Calculations on SnSb2Se2Te2 [R3m] (+1% uniaxial strain along [1-100]) with rev-vdW-DF2 yield a lattice parameter c of 40.01 Å, a density of 6.167 g/cc, an average nearest-neighbour interatomic distance of 2.938 Å, a minimum first-shell coordination distance d$_{min}$ of Se of 2.841 Å, a longest Se–X distance (X = first-shell neighbor) of 3.242 Å and a mean transverse strain ε$_{trans}$ of -0.333 %.
Calculations on IrFeCeP$_2$ [I$\bar{4}$m2] with DFT-PBE (remark: doubtful) yield a lattice parameter c of 10.65 Å.
Calculations on BaSrZr2O6 [P4/mmm] (-0.8% uniaxial strain along [100]) with DFT-PBEsol yield a lattice parameter c of 8.327 Å, a density of 5.845 g/cc, an average nearest-neighbour interatomic distance of 2.238 Å, a minimum first-shell coordination distance d$_{min}$ of O of 2.055 Å, a longest O–X distance (X = first-shell neighbor) of 2.108 Å and a mean transverse strain ε$_{trans}$ of 0.157 %.
With DFT-PBEsol, we obtain for 4H-Ge [P63/mmc] (-1.5% biaxial strain in the (10-10) plane) a lattice parameter c of 12.96 Å, a density of 5.366 g/cc, an average nearest-neighbour interatomic distance of 2.436 Å, a minimum first-shell coordination distance d$_{min}$ of Ge of 2.430 Å, a longest Ge–X distance (X = first-shell neighbor) of 2.454 Å and a lattice strain Δd/d$_0$ of the (10$\bar{1}$0) planes of 0.754 %. Measurements on unstrained Ge (4-layer polytype, P63/mmc) find a = 3.99, c = 13.107 Å (powder X-ray diffraction refinement). Measurements on unstrained Ge (diamond, Fd-3m) find a density of 5.3267 g/cm³ (300 K).
Calculations on InGaN2 [P3m1] (+1% biaxial strain in the (10-10) plane) with DFT-PBE yield a lattice parameter c of 5.617 Å, a density of 6.266 g/cc, an average nearest-neighbour interatomic distance of 2.024 Å, a minimum first-shell coordination distance d$_{min}$ of Ga of 1.957 Å, a longest Ga–X distance (X = first-shell neighbor) of 2.063 Å and a lattice strain Δd/d$_0$ of the (10$\bar{1}$0) planes of -0.726 %.
Calculations on PbGe$_2$SiTe$_5$ [P3m1] with rev-vdW-DF2 (remark: doubtful) yield a lattice parameter c of 17.30 Å.
With DFT-PBEsol, we obtain for AuIn$_2$Cl$_3$ [P$\bar{3}$m1] (remark: doubtful) a lattice parameter c of 10.24 Å.
With DFT-PBEsol, we obtain for sodium nickel oxide (NaNiO$_2$) [P6$_3$/mmc] (remark: doubtful) a lattice parameter c of 12.24 Å.
Calculations on B$_2$NAs [P$\bar{6}$m2] with rev-vdW-DF2 (remark: doubtful) yield a lattice parameter c of 6.628 Å.
Calculations on ordered PbS$_{0.25}$Se$_{0.75}$ [R$\bar{3}$m] (uniaxially strained by +1% along [11$\bar{2}$0]) with DFT-PBEsol yield a lattice parameter c of 41.75 Å, a density of 8.196 g/cc, an average nearest-neighbour interatomic distance of 3.014 Å, a minimum first-shell coordination distance d$_{min}$ of S of 2.965 Å, a longest S–X distance (X = first-shell neighbor) of 2.977 Å and a mean transverse strain ε$_{trans}$ of -0.324 %.
With DFT-PBE, we obtain for Sn$_2$Fe$_3$Mn$_3$N$_2$ [P$\bar{4}$m2] ((100) biaxial strain, ε = +0.8%) a lattice parameter c of 7.906 Å, a density of 8.199 g/cc, an average nearest-neighbour interatomic distance of 2.118 Å, a minimum first-shell coordination distance d$_{min}$ of Fe of 1.943 Å, a longest Fe–X distance (X = first-shell neighbor) of 1.970 Å and a lattice strain Δd/d$_0$ of the (100) planes of -0.603 %.
Calculations on TiTaN [P4/nmm] ((100) biaxial strain, ε = -1%) with DFT-PBE yield a lattice parameter c of 7.993 Å, a density of 10.64 g/cc, an average nearest-neighbour interatomic distance of 2.210 Å, a minimum first-shell coordination distance d$_{min}$ of Ti of 2.230 Å and a longest Ti–X distance (X = first-shell neighbor) of 2.230 Å.
Calculations on AuSbSSe [R3m] (pressure: 4 GPa) with DFT-PBEsol (remark: doubtful) yield a lattice parameter c of 23.23 Å.
Calculations on Nb2Cr2CN [P4mm] (+3% uniaxial strain along [100]) with DFT-PBEsol yield a lattice parameter c of 7.168 Å, a density of 7.781 g/cc, an average nearest-neighbour interatomic distance of 2.038 Å, a minimum first-shell coordination distance d$_{min}$ of N of 1.960 Å, a longest N–X distance (X = first-shell neighbor) of 2.232 Å and a mean transverse strain ε$_{trans}$ of -0.826 %.
With DFT-PBE, we obtain for RuTiSr$_2$O$_6$ [P4/mmm] (uniaxially strained by -1.5% along [100]) a lattice parameter c of 3.902 Å, a density of 5.732 g/cc, an average nearest-neighbour interatomic distance of 2.116 Å, a minimum first-shell coordination distance d$_{min}$ of O of 1.951 Å, a longest O–X distance (X = first-shell neighbor) of 1.994 Å and a mean transverse strain ε$_{trans}$ of 0.417 %.
With DFT-PBEsol, we obtain for rhombohedral RbGeI3 [R3m] (+1.5% biaxial strain in the (10-10) plane) a lattice parameter c of 10.25 Å, a density of 4.463 g/cc and a lattice strain Δd/d$_0$ of the (10$\bar{1}$0) planes of -0.979 %.
Calculations on Al$_2$YLaO$_6$ [I$\bar{4}$2m] (uniaxially strained by +0.8% along [100]) with DFT-PBE yield a lattice parameter c of 7.580 Å, a density of 5.812 g/cc, an average nearest-neighbour interatomic distance of 2.011 Å, a minimum first-shell coordination distance d$_{min}$ of Y of 2.350 Å, a longest Y–X distance (X = first-shell neighbor) of 2.350 Å and a mean transverse strain ε$_{trans}$ of -0.172 %.
With DFT-PBE, we obtain for BaPbTi2O6 [Pmm2] (remark: doubtful) a lattice parameter c of 4.604 Å and an average Pb-site bond length (4 nearest neighbors) of 2.476 Å.
With DFT-PBEsol, we obtain for BCT-zinc oxide (uniaxially strained by -0.75% along [100]) a lattice parameter c of 3.256 Å, a density of 5.456 g/cc, an average nearest-neighbour interatomic distance of 1.941 Å, a minimum first-shell coordination distance d$_{min}$ of Zn of 1.941 Å, a longest Zn–X distance (X = first-shell neighbor) of 2.013 Å and a mean transverse strain ε$_{trans}$ of 0.282 %. In experiments on unstrained ZnO (hexagonal, P63mc), the density is 5.66 g/cm³.
With DFT-PBE, we obtain for GeSi6C7 [R3m] (+0.5% uniaxial strain along [11-20]) a lattice parameter c of 53.54 Å, a density of 3.580 g/cc, an average nearest-neighbour interatomic distance of 1.902 Å, a minimum first-shell coordination distance d$_{min}$ of C of 1.883 Å, a longest C–X distance (X = first-shell neighbor) of 2.004 Å and a mean transverse strain ε$_{trans}$ of -0.073 %.
Calculations on MoHfN$_2$ [P$\bar{3}$m1] ((10$\bar{1}$0) biaxial strain, ε = +0.8%) with DFT-PBE yield a lattice parameter c of 5.854 Å, a density of 11.26 g/cc, an average nearest-neighbour interatomic distance of 2.237 Å, a minimum first-shell coordination distance d$_{min}$ of Mo of 2.223 Å, a longest Mo–X distance (X = first-shell neighbor) of 2.226 Å and a lattice strain Δd/d$_0$ of the (10$\bar{1}$0) planes of -0.537 %.
Calculations on Ruddlesden-Popper HfSr$_2$O$_4$ ((100) biaxial strain, ε = +1.6%) with DFT-PBE yield a lattice parameter c of 13.03 Å, a density of 6.230 g/cc, an average nearest-neighbour interatomic distance of 2.193 Å, a minimum first-shell coordination distance d$_{min}$ of Sr of 2.466 Å, a longest Sr–X distance (X = first-shell neighbor) of 2.466 Å and a lattice strain Δd/d$_0$ of the (100) planes of -0.670 %.
Calculations on ordered PbS$_{0.4}$Se$_{0.6}$ [R$\bar{3}$m] (uniaxially strained by +1.5% along [11$\bar{2}$0]) with DFT-PBE yield a lattice parameter c of 52.82 Å, a density of 7.656 g/cc, an average nearest-neighbour interatomic distance of 3.053 Å, a minimum first-shell coordination distance d$_{min}$ of Pb of 3.010 Å, a longest Pb–X distance (X = first-shell neighbor) of 3.107 Å and a mean transverse strain ε$_{trans}$ of -0.456 %.
Calculations on Pb$_3$Y$_5$ [P6$_3$/mcm] ((10$\bar{1}$0) biaxial strain, ε = +2%) with DFT-r2SCAN yield a lattice parameter c of 6.794 Å, a density of 7.307 g/cc, an average nearest-neighbour interatomic distance of 3.144 Å, a minimum first-shell coordination distance d$_{min}$ of Y of 3.088 Å, a longest Y–X distance (X = first-shell neighbor) of 4.035 Å and a lattice strain Δd/d$_0$ of the (10$\bar{1}$0) planes of -0.983 %.
With DFT-PBE, we obtain for tetragonal CoLa$_2$O$_4$ [I4/mmm] (uniaxially strained by -2% along [100]) a lattice parameter c of 12.89 Å, a density of 7.095 g/cc, an average nearest-neighbour interatomic distance of 2.148 Å, a minimum first-shell coordination distance d$_{min}$ of O of 1.880 Å and a longest O–X distance (X = first-shell neighbor) of 2.346 Å.
With DFT-PBEsol, we obtain for ferroelectric LiTaO3 [R3c] (-0.5% uniaxial strain along [11-20]) a lattice parameter c of 13.80 Å, a density of 7.465 g/cc, an average nearest-neighbour interatomic distance of 1.942 Å, a minimum first-shell coordination distance d$_{min}$ of O of 1.920 Å, a longest O–X distance (X = first-shell neighbor) of 2.286 Å and a mean transverse strain ε$_{trans}$ of 0.103 %. When unstrained LiTaO3 (rhombohedral, R3c) is measured, a = 5.159, c = 13.76 Å. When unstrained LiTaO3 (trigonal (3m), R3c) is measured, the density is 7.46 g/cm³ (single crystal).
With DFT-PBEsol, we obtain for ordered CeTe$_{0.5}$S$_{0.5}$ [P4/mmm] ((100) biaxial strain, ε = -0.5%) a lattice parameter c of 5.936 Å, a density of 6.944 g/cc, an average nearest-neighbour interatomic distance of 2.968 Å, a minimum first-shell coordination distance d$_{min}$ of S of 2.968 Å, a longest S–X distance (X = first-shell neighbor) of 2.977 Å and a lattice strain Δd/d$_0$ of the (100) planes of 0.387 %.
With DFT-PBEsol, we obtain for TiNiSi4 [R-3m] (-4.5% uniaxial strain along [1-100]) a lattice parameter c of 22.76 Å, a density of 4.265 g/cc, an average nearest-neighbour interatomic distance of 2.345 Å, a minimum first-shell coordination distance d$_{min}$ of Ni of 2.295 Å, a longest Ni–X distance (X = first-shell neighbor) of 2.338 Å and a mean transverse strain ε$_{trans}$ of 1.464 %.
Calculations on MnFeO3 [R3c] (at 12 GPa) with DFT-PBEsol (remark: doubtful) yield a lattice parameter c of 13.37 Å.
With DFT-PBE, we obtain for CuAl [R$\bar{3}$m] ((10$\bar{1}$0) biaxial strain, ε = -0.5%) a lattice parameter c of 24.85 Å, a density of 5.381 g/cc, an average nearest-neighbour interatomic distance of 2.556 Å, a minimum first-shell coordination distance d$_{min}$ of Al of 2.558 Å, a longest Al–X distance (X = first-shell neighbor) of 2.833 Å and a lattice strain Δd/d$_0$ of the (10$\bar{1}$0) planes of 0.631 %. Experiment gives unstrained CuAl (η, C2/m) a density of 5.31 g/cm³.
With r2SCAN+D3(BJ), we obtain for niobium oxytrichloride (NbOCl$_3$) [P$\bar{4}$2$_1$m] (uniaxially strained by +3.6% along [100]) (remark: doubtful) a lattice parameter c of 3.877 Å, an average nearest-neighbour interatomic distance of 2.135 Å, a minimum first-shell coordination distance d$_{min}$ of Nb of 1.784 Å and a longest Nb–X distance (X = first-shell neighbor) of 1.784 Å. Measurements on unstrained NbOCl3 (P-421m) find a = 10.896, c = 3.948 Å (X-ray diffraction).
With DFT-PBE, we obtain for Al$_2$CuCo$_2$ [I4/mmm] (remark: doubtful) a lattice parameter c of 15.04 Å.